Calculated properties

monoclinic PbSi5Ge3C3 (space group Cm) was studied in PBEsol, where its heat of formation equals 0.38 eV/atom.

Within PBEsol, PtCoGeSi (space group P4mm) is found to have an average volume per atom of 13.5 A^3/atom.

Within SevenNet-l3i5 (machine-learned potential), rhombohedral Mg2TiGeO6 (space group R3) is found to have an elastic-constant Debye temperature T_D of 659.4 K.

Within PBEsol, hexagonal Ge3C (space group P-6m2) is found to have a heat of formation of 0.58 eV/atom.

monoclinic Sc3InSi4O14 (space group C2) was studied in PBEsol, where its In–neighbour distance averaged over the 6 closest atoms equals 2.170 angstrom and its Sc–neighbour distance averaged over the 6 closest atoms equals 2.120 angstrom.

Within PBEsol, a Rb-on-Ba substitution in cubic BaSnO3 (1 in 7) is found to have an energy of substitution of 4.66 eV.

Within PBE+D3, a sheet of GeSSe (space group P2/m) (3 layers) (remark: doubtful) is found to have a D(E) averaged from about 0.2 eV below to about 0.2 eV above E_F of 0.107 states/eV per atom.

orthorhombic Ti3Nb2N5(001) surface (space group Immm) (15.2 Å film) was studied in PBE, where its work function Φ equals 3.46 eV.

hexagonal CdS(11-20) surface (8.4 Å film) was studied in PBE, where its ionization potential (IP) equals 6.12 eV. When CdS (P63mc) is measured, the ionisation energy is 7.21 eV.

Within PBEsol, trigonal TiNi3Al2(11-20) surface (space group P-3m1) (8.2 Å film) is found to have a D(E) averaged from about 0.2 eV below to about 0.2 eV above E_F of 0.585 states/eV per atom.

Within LDA, a 2D slab of trigonal VSeTe (space group P-3m1) (3 layers) (remark: doubtful) is found to have a work function Φ of 5.47 eV.

Within PBEsol, AgIn (space group P-6m2) is found to have an average volume per atom of 19.9 A^3/atom.

trigonal Cu2HfP2 (space group P-3m1) was studied in RPBE (remark: doubtful: it includes the strain energy of another functional's geometry), where its heat of formation equals -0.58 eV/atom.

Within LDA, the (11-20) surface of InGaMgO4 (space group R3m) (5.0 Å film) is found to have an ionization potential (IP) of 6.09 eV.

Within rev-vdW-DF2, CaCd2C3N6 (space group C2/m) is found to have a heat of formation of -0.33 eV/atom.

Within r²SCAN, the (010) surface of InGaAlP3 (space group Imm2) (9.9 Å film) is found to have a calculated min. direct gap of 1.690 eV.

Within optB88-vdW, Ta2VN3 (space group P-6) (remark: doubtful) is found to have a D(E) averaged from about 0.4 eV below to about 0.4 eV above E_F of 0.299 states/eV per atom.

rhombohedral RuCuAl4(11-20) surface (space group R-3m) (4.1 Å film) was studied in PBEsol, where its D(E) averaged from about 0.2 eV below to about 0.2 eV above E_F equals 0.770 states/eV per atom.

monoclinic AuAl(100) surface (space group P2_1/m) (12.8 Å film) was studied in PBE, where its surface energy per unit area equals 1.10 J/m².

Zr2Se3S (space group Cm) was studied in HSE06 (remark: doubtful: the step to a band edge, which was taken from another method's bands, may not hold here), where its calculated min. direct gap equals 0.847 eV.

tetragonal CsTlClBr(110) surface (space group P4mm) (3.4 Å film) was studied in HSE06@PBE, where its calculated min. direct gap equals 4.121 eV.

Within r²SCAN, tetragonal Na2SrGeS4 (space group I-42m) is found to have an average volume per atom of 24.1 A^3/atom. When Na2SrGeS4 (R3c) is measured, the volume is 23.15 Å³/atom (296 K, diffraction).

Within PET-OMAD-S (machine-learned potential), monoclinic ordered Zr0.25Ti0.75N(010) surface (space group C2/m) (6.1 Å film) is found to have a surface energy per unit area of 2.96 J/m².

Nb substituting for W in WMoO6 (space group P4cc) (1 in 4) was studied in HSE03 (remark: doubtful), where its cell spin magnetic moment equals 0.001 μ_B and its maximum atom-resolved spin moment equals 0.000 μ_B.

Within PBE+D3(BJ), a 2D slab of rhombohedral BiSbSeTe2 (space group R3m) (1 layer) (remark: doubtful: differences from other cells or methods may come from unequal k-meshes, smearings or other settings) is found to have an effective mass of electrons of 0.10 m0.

Within PBE, the (11-20) surface of Be2BiI (space group P3m1) (4.1 Å film) (remark: doubtful: the cells may differ in a second way, such as a distortion that only some of them made, so their differences needn't come from the stated change) is found to have an ionization potential (IP) of 5.17 eV.

A 2D slab of HfSeTe (under +4.8% of biaxial strain in its plane) was studied in WC (remark: doubtful), where its E_vac − E_CBM equals 4.73 eV.

The (100) surface of MgCdZnO3 (space group P21/m) (11.0 Å film) was studied in SevenNet-l3i5+D3(BJ) (machine-learned potential), where its surface energy per unit area equals 1.98 J/m².

Within PBE, the (11-20) surface of rhombohedral Sb (space group R-3m) (19.5 Å film) is found to have a work function Φ of 4.43 eV. Measurements on Sb (rhombohedral, R-3m) find a work function of 4.55 eV.

Within PBEsol, Cl substituting for C in Zr2AlC MAX phase (space group P63/mmc) (1 in 8) (remark: doubtful) is found to have an energy of substitution of 0.60 eV.

monoclinic SrSO3(010) surface (space group P2_1/m) (7.9 Å film) was studied in HSE06@PBE, where its E_vac − E_CBM equals 1.40 eV.

Within MACE-MPA-0 (machine-learned potential), W3Ge2Si4 (space group C2/m) is found to have a bulk modulus K of 259 GPa.